Simulation summary

Calculations on a neutral vacancy on the O sublattice (V_{O}) in spinel In2MgO4 (space group Fd-3m) (28-atom cell, from the pure elements) with WC (remark: doubtful: it includes the strain energy of another functional's geometry) yield a formation energy E_f of 4.37 eV.
With WC, we obtain for a neutral Sr vacancy (14-fold site) in Sr11In3Al4 (space group Fm-3m) (36-atom cell, from the pure elements) (remark: doubtful: it includes the strain energy of another functional's geometry) a formation energy E_f of 1.44 eV.
In experiments on BiSI (Pnma), the electron affinity is 4.3 eV (film, nanostructure, UPS ionisation energy minus optical gap). Calculations on a (010) slab of demicheleite-(I) (BiSI) (8.4 Å film) with PBE0@PBE yield an electron affinity (EA) of 3.38 eV.
Calculations on a neutral N vacancy (site 1 of 3) in ZrTiNbN3 (space group Imm2) (30-atom cell, from the pure elements) with r²SCAN yield a formation energy E_f of 2.82 eV.